DFT results

compound  symmetry  case  functional  remark  result  experiment
Pt2Pd2GeSi3  Pm  +4.5% shear strain between [100] and [010]  r2SCAN  -  near-Fermi-level density of states (DOS, window half-width ≈ 0.2 eV) 0.244 states/eV per atom; strain-induced change in total energy 6.865 meV per atom; shear stress τ 3.185 GPa  -
Sb2ScAlO6  C2/m, monoclinic  -  r2SCAN  -  calculated lowest direct band-gap energy E_dir 2.148 eV  -
RuNiCl6  -  nanosheet, +1% biaxial strain in its plane  LDA  -  calculated lowest direct band-gap energy E_dir 0.444 eV  -
La2ScGaO6  P4/mmm  -  PBEsol  doubtful  hole conductivity effective mass (directional harmonic mean) 0.784 m_0  -
CoFeNi2  P4mm, tetragonal  -  MEAM (force field)  -  C44 89.12 GPa; isotropic Poisson ratio (VRH) 0.329; polycrystalline longitudinal sound velocity 5.820 km s⁻¹; shear sound speed (polycrystalline) 2.940 km s⁻¹; Debye temperature from elastic wave velocities 438.2 K  -
RuNiSi4  P4/mmm, tetragonal  -  LDA  -  formation enthalpy -0.4 eV/atom  -
TiGeO4  Pmmm  +2% uniaxial strain along [100]  PET-MAD-S 1.6 (machine-learned potential)  -  strain-induced change in total energy 4.716 meV per atom; uniaxial stress σ (positive in tension) 7.548 GPa  -
Cu2NiF6  P4_2/mnm, tetragonal  -  PBE+U  -  formation enthalpy -2.0 eV/atom  -
SrFe2TiO6  P4/mmm, tetragonal  -  HSE06  -  calculated energy band gap 0.0 eV  -
PbAl4  R-3m, rhombohedral  -  PET-OMat-S (machine-learned potential)  -  C11 57.95 GPa; C12 60.78 GPa; C13 43.60 GPa; C33 71.06 GPa; C44 1.34 GPa  -
GeO (germanous oxide)  -  nanosheet  PBE  -  calculated energy band gap 2.6 eV  -
PbSe (lead monoselenide)  P6_3/mmc, hexagonal  -  SevenNet-0 (machine-learned potential)  -  average volume per atom 37 Å³/atom  PbSe (Fm-3m): volume = 28.45 Å³/atom (120 K, diffraction)